Computed values

[DFT (PBEsol)] Ta2NbN3 (space group P-62m): cell volume per atom = 10.6 Å³ per atom
[WC] WC-type niobium mononitride: cell volume per atom = 10.6 Å³ per atom [lab value: volume 10.44 Å³/atom (diffraction)]
[DFT (PBE)] InGaAl2N4 (space group I-4, no. 82), superlattice period 3 + 3: cell volume per atom = 12.1 Å³ per atom
[DFT (PBEsol)] FeCoSb2PS (space group Pm, no. 6), superlattice period 2 + 2: cell volume per atom = 16.2 Å³ per atom